SCAN+rVV10 gives Ba2RuRhGe2 [P-4m2] (+1% uniaxial strain along [100]) a D(E) averaged from about 0.2 eV below to about 0.2 eV above EF of 0.551 states/eV per atom, an energy difference ΔE with respect to the unstrained lattice of 0.753 meV per atom and an applied uniaxial stress (σ > 0 for tension) of 1.197 GPa.
QSGW gives tetragonal KMgBi [P4/nmm, No. 129] (under an applied pressure of 4 GPa) a calculated minimum direct band gap of 1.803 eV. In experiments on KMgBi (P4/nmm) at ambient pressure, the band gap is 0.02 eV (single crystal, 5.2 K, scanning tunnelling spectroscopy).
PBEsol gives Ga2NP [R3m] a D(E) averaged from about 0.2 eV below to about 0.2 eV above EF of 0.082 states/eV per atom, a polarization-averaged intraband plasma energy of 1.558 eV, an unscreened plasma energy in the basal plane of 1.746 eV, a c-axis unscreened plasma energy of 1.090 eV, a bulk resistivity × MFP, directional mean of 88.92 10⁻¹⁶ Ω m² and a ρλ perpendicular to the c-axis of 70.27 10⁻¹⁶ Ω m².
r2SCAN+D3(BJ) gives In3GaSe2S2 [R3m] (at 3 GPa) (remark: without LO-TO splitting) an ω_max(Γ) of 308 cm⁻¹.
r2SCAN+rVV10 predicts that triclinic Lu3AuO6 [P-1, No. 2] has a formation energy from the elements of -3.04 eV atom⁻¹.
r2SCAN predicts that tetragonal La2TiNbGe2 [P-4m2, No. 115] (biaxially strained by +2% in the (001) plane, cell otherwise fixed) (remark: without LO-TO splitting) has an ω_max(Γ) of 240 cm⁻¹.
r2SCAN gives CuIr3 [Cmmm] a cell volume per atom of 13.7 Å^3/atom.
r2SCAN predicts that rhombohedral Li2CaPbBr6 [R3, No. 146] has a cell volume per atom of 29.0 Å^3/atom.
PBEsol predicts that K2NiF4-type calcium orthosilicate [I4/mmm, No. 139] (biaxially strained by +2% in the (100) plane) (remark: without LO-TO splitting) has an ω_max(Γ) of 781 cm⁻¹.
LDA predicts that tetragonal Zr3RuCd2 [P4/mmm, No. 123] (fixed Ti3RuCd2 cell) has a calculated bandgap of 0.00 eV.
HSE06 predicts that rhombohedral Ba2ScBiO6 [R-3, No. 148] (biaxially strained by -2% in the (0001) plane) (remark: without LO-TO splitting) has an ω_max(Γ) of 763 cm⁻¹.
PET-MAD-S 1.6 (machine-learned potential) gives hexagonal LaRh2Zn3 [P6/mmm, No. 191] (under uniaxial strain of -1% in the [1-100] direction) a lowest optical phonon frequency at Γ (imaginary shown as negative) of 87.83 cm⁻¹.
PBEsol predicts that tetragonal MoRh2Zn [I4/mmm, No. 139] has a lowest optical phonon frequency at Γ (imaginary shown as negative) of 143.7 cm⁻¹, a ρph(300 K) in the ab plane of 21.52 uOhm cm, a ρph(300 K) along c of 24.57 uOhm cm, an electron-phonon coupling constant λ of 0.345 and an electron MFP at 300 K of 6.641 nm.
r2SCAN predicts that zircon-type lutetium vanadate (under uniaxial strain of +1.2% in the [001] direction) has a lowest optical phonon frequency at Γ (imaginary shown as negative) of 99.76 cm⁻¹, a relative permittivity εr (electronic contribution, averaged over directions) of 4.146, a polarization-averaged long-wavelength refractive index of 2.036 and a birefringence (ne − no) of 0.178.
PBEsol predicts that orthorhombic SnPtS2Se2 [Imm2, No. 44] has a directionally averaged hole effective mass (harmonic mean) of 0.541 mₑ, a VRH shear modulus G of 25.56 GPa, a polycrystalline Young's modulus (Hill) of 63.31 GPa, a Poisson's ratio νH in the Hill approximation of 0.239 and a polycrystalline longitudinal elastic wave velocity vl of 3.428 km s⁻¹.
MACE-MPA-0 (machine-learned potential) predicts that tetragonal TaAg2Ga3 [P4mm, No. 99] (remark: doubtful: the cell is unstable against strain in DFT) has a C11 of 137.4 GPa, a C12 of 51.89 GPa, a C13 of 54.71 GPa, a C33 of 78.92 GPa and a C44 of -35.57 GPa.
HSE12s predicts that CaLaRu2Sn2 [P4mm] has a lowest optical phonon frequency at Γ (imaginary shown as negative) of 86.98 cm⁻¹.
WC predicts that trigonal In5AlP4As2 [P3m1, No. 156] (remark: doubtful: it includes the strain energy of another functional's geometry) has a formation energy from the elements of -0.24 eV atom⁻¹.
RPA@r2SCAN predicts that Ti4SiC3 [Pm-3m] has an alloy formation enthalpy from the Fm-3m parent compounds TiC and TiSi of 377.2 meV per atom.
r2SCAN gives monoclinic V10AgAu [C2/m, No. 12] (remark: without LO-TO splitting) an ω_max(Γ) of 331 cm⁻¹.
r2SCAN predicts that YLu3Ni4Sb4 [P-43m] has a cell volume per atom of 20.4 Å^3/atom.
r2SCAN predicts that orthorhombic ScFeO3 [Amm2, No. 38] (remark: not the ground state) has a cell volume per atom of 12.9 Å^3/atom.
r2SCAN predicts that trigonal TaTi3Sb2P2 [P3m1, No. 156] (fixed ZrTi3Sb2P2 cell) has a calculated bandgap of 0.00 eV.
HSE06 gives tetragonal dimagnesium silicide [P4/nmm, No. 129] a cell volume per atom of 19.9 Å^3/atom. When Mg2Si (Fm-3m) is measured, the volume is 21.34 Å³/atom (diffraction).